Calculated properties

Task: estimate the DFT-PBEsol result for GeWO5 (Pmc21, no. 26) (using the SnWO5 cell parameters) (remark: doubtful: the gap is so narrow that the bands may be inverted).
Answer: directional harmonic mean hole mass ⟨1/mh*⟩⁻¹ 2.164 m_e

Task: estimate the PBEsol+D3(BJ) result for AlIn2GaAs4 (P-42m, no. 111) (uniaxial strain ∥ [001]: +0.8%).
Answer: calculated energy band gap 0.2 eV

Task: estimate the optB88-vdW result for SrCo2ZrO6 (P4/mmm, no. 123) (external pressure of 3 GPa).
Answer: mean atomic volume 10 Å³/atom

Task: estimate the DFT-r2SCAN result for Ir3Al4 (C2/m, no. 12) (using the Ni3Al4 cell parameters).
Answer: DOS within ~0.2 eV of EF 0.358 states/eV per atom

Q: What does DFT-PBEsol give for Mg2PbZn3Te6 (P3m1, no. 156)?
A: The electron band mass is 0.78 m_e.

Task: estimate the PET-MAD-S 1.6 (machine-learned potential) result for niobium monophosphide (P63/mmc, no. 194) (initial structure: NiAs type).
Answer: isotropic shear modulus μ (Hill approximation) 112.4 GPa, Young's modulus E in the Hill approximation 276.6 GPa, total energy with respect to the I41md structure 61.70 meV per atom, ν_VRH 0.230, longitudinal wave speed cL in a polycrystal 7.049 km s⁻¹ and shear sound speed (polycrystalline) 4.174 km s⁻¹

Task: estimate the PET-OMAD-S+D3(BJ) (machine-learned potential) result for AlBN2 (P-4m2, no. 115) (+2% biaxial strain parallel to (100), zero out-of-plane strain).
Answer: E(ε) − E(0) 13.66 meV per atom and mean in-plane stress σ∥ (positive = tensile) 13.09 GPa

Q: What does DFT-PBEsol give for wurtzite gallium monophosphide (uniaxial strain ∥ [1-100]: +1.5%)?
A: The calculated energy band gap is 1.1 eV.
Experiment gives GaP (P63mc) a band gap of 2.19 eV (nanostructure, film, 10 K, photoluminescence excitation).